First-principles data

## YNbO4 in Cmmm
r²SCAN results
volume: 13.3 Å³/atom
experiment: YNbO4 (C2/c): volume 12.22 Å³/atom (diffraction)

## HfNbCN in #123
PET-MAD-S 1.6 (machine-learned potential) results
elastic constant C44: 103.2 GPa
Poisson's ratio (Hill average): 0.252
longitudinal speed of sound in a polycrystal: 6.449 km/s
transverse speed of sound in a polycrystal: 3.716 km/s
elastic Debye temperature: 544.5 K

## ordered AlP₀.₂₅As₀.₇₅ in #38
PET-MAD-S 1.6 (machine-learned potential) results
volume: 22.3 Å³/atom

## BiSn in #225, +1% uniaxial strain parallel to [110]
RPBE results
energy relative to the unstrained cell: 0.158 meV/atom
uniaxial stress, positive in tension: 0.185 GPa

## Ga3AlPSb3 in Cm, +3.6% shear strain between [100] and [010]
PBE results
energy relative to the unstrained cell: 2.877 meV/atom
shear stress: 0.929 GPa

## ReSSe, freestanding sheet
PBEsol results
remark: doubtful
energy of formation: -0.24 eV/atom

## Cs2InBiCl6 in P4/mmm, +4.5% shear strain between [110] and [001]
LDA results
shear stress: 0.111 GPa

## TaSi₄C₃Ge₂ in #156
GFN1-xTB (tight binding) results
volume: 14.5 Å³/atom